rhombohedral NiPbH6 (R-3m) by hybrid DFT (HSE06) -> calculated energy band gap 3.11 eV
Mn2Fe3Al (P4/mmm) by PBEsol+DMFT -> calculated energy band gap 0.00 eV
orthorhombic TiCo6Si5 (Cmmm) by hybrid DFT (HSE06) -> calculated energy band gap 0.00 eV
Ba3Tb2O5Cl2 (I4/mmm) by DFT (r2SCAN) -> calculated energy band gap 0.99 eV
hexagonal GeSSe (P63mc), on the lattice of SnSSe by rev-vdW-DF2 -> calculated energy band gap 0.00 eV
monoclinic CuWS4 (P2/c), at 2 GPa by PBEsol+DMFT -> calculated energy band gap 0.00 eV
orthorhombic beryllium silicon nitride (Pna21), +1.5% biaxial strain in the (001) plane by DFT-PBEsol -> calculated energy band gap 4.98 eV
Zn4P6N12S (I-43m) by B3LYP -> calculated energy band gap 6.10 eV
orthorhombic ordered Sc0.6In0.4N (Immm) by DFT (r2SCAN) -> calculated energy band gap 1.41 eV
L12 Cu3Al by DFT-PBEsol -> calculated energy band gap 0.00 eV
trigonal Ga2AlN3 (P3m1), -2% biaxial strain in the (0001) plane by evGW0@r2SCAN -> calculated energy band gap 4.29 eV; vs experiment: Ga2AlN3 (alloy, P63mc): band gap = 4.09 eV (film, photoluminescence peak)
SrCaHf2O6 (Pmn21) by DFT-PBEsol -> calculated energy band gap 4.39 eV
rhombohedral Ca4ZnPb2 (R-3m) by DFT (LDA) -> calculated energy band gap 0.00 eV
monoclinic VMoFe2As4 (Pm) by hybrid DFT (HSE06) -> calculated energy band gap 0.00 eV
trigonal Mo4S3SeTe4 (P3m1), +1.5% biaxial strain in the (0001) plane by hybrid DFT (HSE06) -> calculated energy band gap 0.00 eV
TaW3Mo4Ru4Pt4 (Immm), -1.5% biaxial strain in the (001) plane by hybrid DFT (HSE06) -> calculated energy band gap 0.00 eV